Calculated properties

HfCrSb2 (P-3m1), -1% biaxial strain in the (0001) plane
functional: DFT-LDA
net spin moment: 0.0 μB/atom

VCl3, ultrathin sheet
functional: DFT (PBE)
remark: not the ground state
net spin moment: 0.0 μB/atom

BaFe2PbO6 (P4/mmm)
functional: DFT (PBE)
net spin moment: 0.7 μB/atom

MgMnF4 (Cmmm), under uniaxial strain of +3% in the [010] direction, other dimensions fixed
functional: RPBE
net spin moment: 0.8 μB/atom

CoV2O3F6 (C2)
functional: PBE+U
net spin moment: 0.4 μB/atom

Fe5Co4Ni (R-3m), +1.5% biaxial strain in the (0001) plane
functional: DFT (PBEsol)
net spin moment: 2.1 μB/atom
experiment: unstrained Fe5Co4Ni (alloy, Im-3m): saturation moment per atom = 2.126 μB (300 K, VSM saturation at room temperature)

ThCr2Si2-type LaCo2P2, (001)-layered antiferromagnetic order
functional: DFT (PBE)
net spin moment: 0.0 μB/atom
experiment: LaCo2P2 (tetragonal, I4/mmm): saturation moment per atom = 0.156 μB (magnetic measurement)

Mo2CrN3 (R-3)
functional: DFT (PBEsol)
net spin moment: 0.1 μB/atom